Simulation summary

IrCo₄Al₇ in No. 47, biaxially strained by -0.5% in the (001) plane by PET-OMat-S (machine-learned potential) → average volume per atom 15 A^3/atom
CSi3 in P3m1, +1.2% biaxial strain in the (0001) plane by Tersoff (force field) → average volume per atom 15 A^3/atom
InBr in No. 63, at 1.5 GPa by DFT (r2SCAN) → average volume per atom 30 A^3/atom [experiment: InBr (Cmcm) at ambient pressure: volume = 32.67 Å³/atom (diffraction)]
GaInO₃ in No. 155, uniaxial strain ε = -0.75% along [0001] by MACE-MPA-0+D3(BJ) (machine-learned potential) → average volume per atom 11 A^3/atom [experiment: unstrained GaInO3 (P63/mmc): volume = 11.42 Å³/atom (diffraction)]
berndtite (SnS₂) in No. 164 by r2SCAN+D3(BJ) → average volume per atom 23 A^3/atom
ordered AgCl₀.₅Br₀.₅ in No. 129 by GFN1-xTB (tight binding) → average volume per atom 24 A^3/atom
ordered Zr₀.₅Ti₀.₅Si₀.₅Ge₀.₅ in No. 25 by PET-OMat-S (machine-learned potential) → average volume per atom 17 A^3/atom
ScGeSbTe₄ in No. 67 by revPBE → average volume per atom 32 A^3/atom
In₃AlGa₂P₆ in No. 157, biaxially strained by -2% in the (0001) plane by GFN1-xTB (tight binding) → average volume per atom 23 A^3/atom
NbOTe in No. 31, at 5 GPa by DFT (PBEsol) → average volume per atom 17 A^3/atom
CuIn₅S₄Se₄ in No. 35 by PET-OMat-S+D3(BJ) (machine-learned potential) → average volume per atom 26 A^3/atom
α-quartz SiO₂ in No. 154, biaxially strained by +1.2% in the (0001) plane by PET-OMAD-S+D3(BJ) (machine-learned potential) → average volume per atom 13 A^3/atom [experiment: unstrained SiO2 (P3221): volume = 12.55 Å³/atom (diffraction)]
Ge₄N₄OS in No. 8, uniaxial strain ε = -2% along [010] by DFT (LDA) → average volume per atom 14 A^3/atom
Ru₃Pt in No. 44 by DFT (r2SCAN) → average volume per atom 14 A^3/atom
ordered Sc₀.₂₅Ga₀.₅Al₀.₂₅N in No. 156 by DFT (PBE) → average volume per atom 12 A^3/atom
Ni₂Cu₃ in No. 166, uniaxial strain ε = +3% along [0001] by MACE-MPA-0 (machine-learned potential) → average volume per atom 12 A^3/atom
MgCd2S2Se in P3m1, -0.8% biaxial strain in the (11-20) plane by DFT (PBEsol) → average volume per atom 25 A^3/atom
TaWRu₃Co₃ in No. 99, biaxially strained by -0.75% in the (001) plane by PET-MAD-S 1.6 (machine-learned potential) → average volume per atom 13 A^3/atom
Fe₂Co₃Ni₃ in No. 115, biaxially strained by +0.75% in the (001) plane by MEAM (force field) → average volume per atom 11 A^3/atom
MnAuAl₄ in No. 97, uniaxial strain ε = +0.75% along [001] by DFT (PBE) → average volume per atom 16 A^3/atom
Si₂CGe in No. 8 by rVV10 → average volume per atom 18 A^3/atom
LaYAl₂S₆ in No. 155, biaxially strained by -2.4% in the (0001) plane by CHGNet 0.3.0 (machine-learned potential) → average volume per atom 20 A^3/atom
Cd₃SSeTe in No. 156 by DFT (PBE) → average volume per atom 30 A^3/atom
FeSe in Cmme, +1.5% uniaxial strain along [010] by rev-vdW-DF2 → average volume per atom 18 A^3/atom [experiment: unstrained FeSe (P4/nmm): volume = 19.65 Å³/atom (293 K, diffraction)]
CdI2-type FeBr2 in P-3m1 by rev-vdW-DF2 → average volume per atom 24 A^3/atom [experiment: volume = 25.63 Å³/atom (293 K, diffraction)]
α-Si₃N₄ in No. 159, at 1.5 GPa by DFT (PBE) → average volume per atom 11 A^3/atom [experiment: Si3N4 (P31c) at ambient pressure: volume = 10.49 Å³/atom (diffraction)]
delafossite CuAlO2 in R-3m, +0.8% biaxial strain in the (0001) plane by rigid-ion Morse (force field) → average volume per atom 10 A^3/atom [experiment: unstrained CuAlO2 (R-3m): volume = 10.04 Å³/atom (diffraction)]
AuIn₂Sn₂ in No. 15, uniaxial strain ε = +2.4% along [001] by DFT (PBE) → average volume per atom 26 A^3/atom
WO₃ in No. 113 by DFT (LDA) → average volume per atom 14 A^3/atom [experiment: WO3 (P21/c): volume = 13.24 Å³/atom (diffraction)]
delta-MoN in No. 186, biaxially strained by +0.75% in the (0001) plane by DFT (r2SCAN) → average volume per atom 10 A^3/atom [experiment: unstrained MoN (P63mc): volume = 10.01 Å³/atom (diffraction)]
Au₂In₃Sb in No. 160, biaxially strained by +2% in the (0001) plane by PET-OMat-S (machine-learned potential) → average volume per atom 26 A^3/atom
D022 TiAl₃ in No. 139 by DFT (r2SCAN) → average volume per atom 16 A^3/atom